First-principles data

crystal  space group  system  theory  remark  conduction-band effective mass [m_0]  expt.
antifluorite Rb2Se  Fm-3m  +2.4% biaxial strain in the (001) plane, other dimensions held  GLLB-SC  -  0.41  -
In3AlN4  R-3m  -  DFT (PBEsol)  -  0.12  -
cassiterite (SnO2)  -  -1% biaxial strain in the (001) plane  MS2  -  0.19  unstrained SnO2 (P42/mnm): electron mass = 0.3 m_e (density-of-states)
zinc-blende InP  -  -2.25% uniaxial strain along [001], other dimensions held  revPBE  -  0.04  unstrained InP (F-43m): electron mass = 0.077 m_e (at Γ)
La4O4SeS  C2/m  -  DFT (PBE)  doubtful  0.96  -
Ca2ZnN2  I4/mmm  -  DFT (PBE)  -  1.23  -
3C-SiC  F-43m  -  MS2  -  0.29  electron mass = 0.31 m_e (zincblende)
layered LiCoO2  R-3m  -2% biaxial strain in the (10-10) plane  WC  -  1.52  -
CaZnSe2  P3m1  -  DFT (PBEsol)  -  0.14  -
GaAl2PAs2  Cm  -  DFT (PBE)  doubtful  0.35  -
Rb2NaRhF6  Fm-3m  on the lattice of K2NaRhF6  DFT (PBEsol)  -  1.83  -
sphalerite ZnSe  -  -0.75% biaxial strain in the (001) plane  r2SCAN+D3(BJ)  -  0.13  unstrained ZnSe (F-43m): electron mass = 0.13 m_e
Mg3ZnO4  Pm-3m  -3% biaxial strain in the (001) plane  LDA (VWN)  -  0.29  -
rock-salt AgCl  -  at 4 GPa  r2SCAN meta-GGA  -  0.28  AgCl (Fm-3m) at ambient pressure: electron mass = 0.43 m_e (polaron mass, cyclotron resonance)
AlBN2  P-4m2  +2% biaxial strain in the (110) plane, other dimensions held  DFT (PBEsol)  -  0.43  -
B1 LiCl  -  +3.6% biaxial strain in the (001) plane  DFT (PBE)  -  0.47  -
rock-salt BaSe  -  -0.5% uniaxial strain along [110]  PBEsol+SOC  doubtful  0.38  -
K2PdF4  P4/mmm  -  rev-vdW-DF2  doubtful  2.39  -
CsK2P  Fm-3m  -  DFT (PBEsol)  -  0.17  -
Ga2AlPSb2  I-4m2  -  DFT (PBEsol)  -  0.18  -
MgZnSSe  P3m1  at 6 GPa  DFT (PBEsol)  -  0.18  -
BeZnSeTe  P3m1  -  mBJ  -  0.23  -
Na3As-type Li3P  -  +0.5% biaxial strain in the (11-20) plane  DFT (PBEsol)  -  0.29  -
ZnAlInSe4  I-4  -  DFT-LDA  -  0.13  -
MgZnO2  P4/mmm  -1.2% biaxial strain in the (001) plane  MS2  -  0.24  -
rock-salt MgSe  Fm-3m  -  revPBE+D3(BJ)  -  0.28  -
wurtzite SiGe  P63mc  -1.6% biaxial strain in the (0001) plane  DFT (PBE)  -  0.26  -
rock-salt SrSe  Fm-3m  -2.4% uniaxial strain along [110], other dimensions held  DFT (PBEsol)  doubtful  0.36  -
Sc2AlN3  I4/mmm  +4.5% uniaxial strain along [001], other dimensions held  revPBE  -  0.23  -
AlGaN2  R-3m  -  WC  -  0.33  -
anatase (TiO2)  -  at 7.5 GPa  DFT-LDA  -  0.48  TiO2 (anatase, I41/amd) at ambient pressure: electron mass = 1 m_e (smallest effective mass, slightly oxygen-deficient)
O3-NaRhO2  R-3m  -  WC  -  0.86  -